crystal  symmetry  system  method  volume [Å³ per atom]  expt.
triclinic MoVFeO7  #2  -  DFT-HSE06  14.4  volume 14.30 Å³/atom (153 K, diffraction)
orthorhombic NiSrF4  #36  -  DFT-r2SCAN  13.3  -
Sr5Ge2Bi  I4/mcm  -  r2SCAN+rVV10  33.8  -
RbAlSiO4  Pna21  -  DFT-r2SCAN  15.3  -
orthorhombic Al8Ag12Rb4Cl  #44  without spin polarization  DFT-r2SCAN  23.2  -
Bi2Sn2S5  P-3m1  -  r2SCAN+rVV10  25.3  -
trigonal WSi35C36  #156  -  DFT-r2SCAN  10.4  -
tetragonal RhHf5Sb2  #140  -  DFT-r2SCAN  20.7  -
orthorhombic HgHf3N  #63  -  DFT-r2SCAN  17.4  -
CsDyHgTe3  Cmcm  -  r2SCAN+rVV10  36.5  -
hexagonal GaMn6HfGe5  #187  -  DFT-r2SCAN  14.1  -
rhombohedral Ba2SnAs2O8  #166  -  DFT-r2SCAN  15.3  -
tetragonal Ag4Li5  #139  -  DFT-r2SCAN  16.4  -
monoclinic TaTlO4  #13  -  DFT-r2SCAN  12.8  -
orthorhombic CuBaSb2  #63  -  r2SCAN+rVV10  27.4  -
black orthorhombic PbCsI3  -  -  DFT-r2SCAN  46.6  volume 47.46 Å³/atom (295 K, diffraction)
trigonal Al42C18N18S  #157  without spin polarization  DFT-r2SCAN  11.2  -
orthorhombic Ti4ZrN6  #63  -  DFT-r2SCAN  10.1  -
trigonal AgC2N3  #152  -  r2SCAN+rVV10  13.3  AgC2N3 (Pnma): volume 14.53 Å³/atom (diffraction)
Sr2IrZn  Amm2  -  r2SCAN+rVV10  27.3  -
orthorhombic TiCa7N6  #72  -  DFT-r2SCAN  16.4  -
orthorhombic CdPtPd2  #65  -  DFT-r2SCAN  15.8  -
layered double perovskite SnCuLa2O6  -  -  DFT-r2SCAN  13.1  -
tetragonal Pd8Te  #139  -  DFT-r2SCAN  15.6  -